Computed values

According to MACE-MPA-0 (machine-learned potential), arsenopyrite-type CoSb2 has a cell volume per atom of 20.5 A^3/atom.
According to PBE, CsCl-type IRb (Pm-3m) (-2% equibiaxial strain in (001)) has a cell volume per atom of 43.8 A^3/atom. Experiment gives unstrained IRb (Fm-3m) a volume of 49.21 Å³/atom (diffraction).
According to PET-MAD-S 1.6 (machine-learned potential), ordered LiTa0.5Nb0.5O3 (R3) (+2.4% equibiaxial strain in (0001)) has a cell volume per atom of 11.6 A^3/atom.
At the PBEsol+D3(BJ) level, chalcopyrite CuGaSe2 shows a cell volume per atom of 21.3 A^3/atom. In experiments on it, the volume is 21.76 Å³/atom (293 K, diffraction).
According to PBEsol, SnSi5Ge6 (P3m1) has a cell volume per atom of 22.5 A^3/atom.
According to SevenNet-0 (machine-learned potential), CuO6Ti2Y (Pmn21) has a cell volume per atom of 11.6 A^3/atom.
According to PET-OMAD-S (machine-learned potential), Ag2InGaS4 (I-4) (at 1 GPa) has a cell volume per atom of 22.1 A^3/atom.
According to LDA, ordered CdSn0.5Ge0.5O3 (R3) has a cell volume per atom of 11.9 A^3/atom.
At the PBE level, LuNbO4 (P-4m2) (at 5 GPa) shows a cell volume per atom of 11.2 A^3/atom.
At the MEAM (force field) level, NTi (+1.5% equibiaxial strain in (001)) shows a cell volume per atom of 9.8 A^3/atom. In the lab, unstrained NTi (Fm-3m) shows a volume of 9.51 Å³/atom (diffraction).
At the PET-OMAD-S (machine-learned potential) level, GeBiGaSe4 (I-4m2) shows a cell volume per atom of 23.9 A^3/atom.
At the PBEsol level, Al2Cu (I4/mmm) (uniaxial [100] strain of -1%) shows a cell volume per atom of 14.2 A^3/atom. When unstrained Al2Cu (I4/mcm) is measured, the volume is 14.96 Å³/atom (diffraction).
According to LDA, ordered ZnS0.5Se0.25Te0.25 (P3m1) has a cell volume per atom of 21.5 A^3/atom.
According to PBE, Al2GaO6Y (R32) (ordered R32 structure with 100% unlike-atom pairs) has a cell volume per atom of 10.6 A^3/atom.
According to rev-vdW-DF2, O5WZr (Pmc21) has a cell volume per atom of 16.5 A^3/atom.
At the SevenNet-0 (machine-learned potential) level, Co9Fe (P-6m2) shows a cell volume per atom of 10.9 A^3/atom.
At the rev-vdW-DF2 level, CdGe2I6 (P-3m1) shows a cell volume per atom of 35.9 A^3/atom.
According to PBE, Cd3In2SiO8 (Cm) (+1% biaxial strain in the (100) plane) has a cell volume per atom of 13.9 A^3/atom.
According to RPBE, NNa3 (P63/mmc) has a cell volume per atom of 17.8 A^3/atom. In the lab, NNa3 (Pm-3m) shows a volume of 26.37 Å³/atom (293 K, diffraction).
According to PBEsol, Ga7As6Sb (I-4m2) (+1.6% biaxial strain in the (001) plane) has a cell volume per atom of 23.9 A^3/atom.
At the PBEsol level, Co3Ge2SiTi3 (P-6) (-2% equibiaxial strain in (0001)) shows a cell volume per atom of 12.8 A^3/atom.
At the PBE level, AsBGaSb (Pmm2) shows a cell volume per atom of 21.1 A^3/atom.
According to PBE, ordered Sn0.25Ge0.5Si0.25O2 (Pmmm) (uniaxial [010] strain of +2%) has a cell volume per atom of 10.2 A^3/atom.
According to PBE, Ge4PrSmV4 (P4/mmm) has a cell volume per atom of 18.3 A^3/atom.